{"compound": "Li4RaSb2", "space_group": "R-3m", "method": "hybrid DFT (HSE06)", "cell parameter a [Å]": 4.789, "c [Å]": 26.90, "ρ_calc [g/cm3]": 4.636, "avg. NN distance r_NN [Å]": 2.923, "shortest Sb nearest-neighbour distance [Å]": 2.784, "largest Sb–ligand distance in the first coordination shell [Å]": 3.031}
{"compound": "MgZn7O8", "space_group": "P3m1", "system": "+3% biaxial strain in the (0001) plane", "method": "DFT (r2SCAN)", "(0001) out-of-plane strain [%]": -3.378}
{"compound": "monoclinic Ca2Cd3Se4Te", "space_group": "Cm", "system": "+1.5% uniaxial strain parallel to [100]", "method": "hybrid DFT (HSE06)", "minimum optical phonon frequency ω_min at the Γ point (imaginary modes negative) [cm⁻¹]": 20.82}
{"compound": "triclinic AuKO8Se2", "space_group": "P-1", "method": "DFT (r2SCAN)", "remark": "doubtful: the cell's symmetry or starting geometry may have kept it from a lower structure", "ρ_calc [g/cm3]": 4.105, "cell parameter a [Å]": 4.357}
{"compound": "CMo2", "space_group": "P-3m1", "system": "+1.5% biaxial strain in the (10-10) plane", "method": "r2SCAN+rVV10", "average volume per atom [Å^3/atom]": 12.6}
{"compound": "2-manganese tetraphosphide", "space_group": "P-1", "system": "+2% biaxial strain parallel to (010)", "method": "hybrid DFT (HSE06)", "average volume per atom [Å^3/atom]": 14.8, "measured": "unstrained MnP4 (P-1): volume 14.61 Å³/atom (diffraction)"}
{"compound": "tetragonal Al2InNP2", "space_group": "I-4m2", "system": "-4.5% uniaxial strain parallel to [001]", "method": "TPSSh", "theoretical energy band gap [eV]": 1.33}
{"compound": "monoclinic PSe2Zr2", "space_group": "C2/m", "method": "HSE06+D3(BJ)", "average volume per atom [Å^3/atom]": 20.9}
{"compound": "tetragonal GaInLi2Se4", "space_group": "I-4", "method": "hybrid DFT (HSE06)", "minimum optical phonon frequency ω_min at the Γ point (imaginary modes negative) [cm⁻¹]": 71.10}
{"compound": "Ca2HfVSb4", "space_group": "P2/m", "method": "PBEsol+DMFT", "largest paramagnetic-state d-shell local moment at long times [μ_B]": 2.100, "largest equal-time local magnetic moment of any d shell [μ_B]": 2.590}
{"compound": "monoclinic HgI4InSnTl", "space_group": "Cm", "method": "hybrid DFT (HSE06)", "enthalpy of mixing ΔH_mix from the C2/m end members HgTl2SnI4 and HgIn2SnI4 [meV per atom]": -0.013}
{"compound": "monoclinic Ag4GeSe6Si", "space_group": "Cm", "method": "DFT (PBEsol)", "minimum optical phonon frequency ω_min at the Γ point (imaginary modes negative) [cm⁻¹]": 22.89}
{"compound": "orthorhombic Ca2SrZn2", "space_group": "Cmmm", "method": "MACE-MPA-0 (machine-learned potential)", "average volume per atom [Å^3/atom]": 31.7}
{"compound": "aluminum antimonide (AlSb)", "system": "-2% biaxial strain parallel to (111)", "method": "PET-OMat-S+D3(BJ) (machine-learned potential)", "average volume per atom [Å^3/atom]": 28.3, "measured": "unstrained AlSb (F-43m): volume 28.86 Å³/atom (diffraction)"}
{"compound": "hexagonal C2GaNb4Zn", "space_group": "P-6m2", "method": "DFT (PBEsol)", "minimum optical phonon frequency ω_min at the Γ point (imaginary modes negative) [cm⁻¹]": 73.38, "phonon contribution to the basal-plane electrical resistivity at 300 K [μΩ-cm]": 26.82, "phonon-limited resistivity along the c axis at 300 K [μΩ-cm]": 142.4, "electron-phonon coupling parameter": 0.395, "conduction-electron mean free path at 300 K [nm]": 6.097}
{"compound": "rhombohedral Al3InP2Sb2", "space_group": "R3m", "system": "+1.5% biaxial strain parallel to (0001)", "method": "hybrid DFT (HSE06)", "theoretical E_g^dir [eV]": 1.106, "E(ε) − E(0) [meV per atom]": 5.017, "average in-plane normal stress (+ tensile, − compressive) [GPa]": 2.015}
{"compound": "monoclinic BaLaN4", "space_group": "C2", "method": "PET-OMAD-S (machine-learned potential)", "G_VRH [GPa]": 24.70, "modulus of elasticity (Hill average) [GPa]": 64.83, "Poisson's ratio from the Hill-averaged bulk and shear moduli": 0.313, "isotropic aggregate V_P [km s⁻¹]": 4.034, "v_t (polycrystal) [km s⁻¹]": 2.106, "Debye temperature derived from elastic moduli [K]": 275.4}
{"compound": "PdNiAs", "space_group": "P-62m", "method": "DFT (r2SCAN)", "average volume per atom [Å^3/atom]": 13.8}
{"compound": "Au2TiAl", "space_group": "P4/mmm", "method": "hybrid DFT (HSE06)", "average volume per atom [Å^3/atom]": 16.5}
{"compound": "orthorhombic C2Ge2SnV3", "space_group": "Pmm2", "method": "DFT (r2SCAN)", "DOS within ~0.2 eV of E_F [states/eV per atom]": 0.588, "spin polarization near the Fermi level [%]": 45.38, "highest spin moment of any atom [μ_B]": 1.401}
{"compound": "tetragonal AsGaSe4", "space_group": "P-42c", "method": "HSE06+D3", "theoretical E_g^dir [eV]": 2.127}
{"compound": "orthorhombic CsMgSe3Y", "space_group": "Cmcm", "method": "DFT (r2SCAN)", "ρ_calc [g/cm3]": 4.194, "avg. NN distance r_NN [Å]": 2.789, "cell parameter a [Å]": 4.256, "lattice parameter b [Å]": 16.06, "c [Å]": 11.19, "mean Mg–neighbor distance (4 nearest neighbors) [Å]": 2.558}
{"compound": "orthorhombic Al3PtTi2", "space_group": "Cmmm", "method": "DFT (PBEsol)", "room-temperature resistivity [μΩ-cm]": 25.8}
{"compound": "tetragonal CaGeTe2", "space_group": "P4/mmm", "method": "MS-PBEl", "theoretical E_g^dir [eV]": 0.783}
{"compound": "monoclinic AlCaCl4F2In", "space_group": "C2", "method": "DFT (r2SCAN)", "ΔH_f [eV/atom]": -2.44}
{"compound": "tetragonal BeGeHgTe4", "space_group": "I-4", "method": "SevenNet-0 (machine-learned potential)", "minimum optical phonon frequency ω_min at the Γ point (imaginary modes negative) [cm⁻¹]": 40.19}
{"compound": "orthorhombic IrMo3Nb3Ru", "space_group": "Pmm2", "method": "DFT (PBEsol)", "Debye temperature derived from elastic moduli [K]": 406.4}
{"compound": "tetragonal Rh3Ti2Y", "space_group": "P4/mmm", "system": "fixed YHf2Rh3 cell", "method": "DFT (PBEsol)", "DOS within ~0.2 eV of E_F [states/eV per atom]": 0.946}
{"compound": "ScAgSe2", "space_group": "R3m", "system": "-1.5% uniaxial strain along [0001]", "method": "hybrid DFT (HSE06)", "theoretical E_g^dir [eV]": 2.615}
{"compound": "rhombohedral InPSi", "space_group": "R3m", "method": "DFT (PBEsol)", "remark": "doubtful", "electron effective mass m* [m_e]": 0.18}
{"compound": "orthorhombic Co3HfIn3Zn3Zr2", "space_group": "Imm2", "system": "+1% biaxial strain parallel to (001)", "method": "hybrid DFT (HSE06)", "average volume per atom [Å^3/atom]": 16.1}
{"compound": "cubic CGaGd3", "space_group": "Pm-3m", "method": "DFT (PBEsol)", "magnetization M [Bohr magnetons per atom]": 4.24}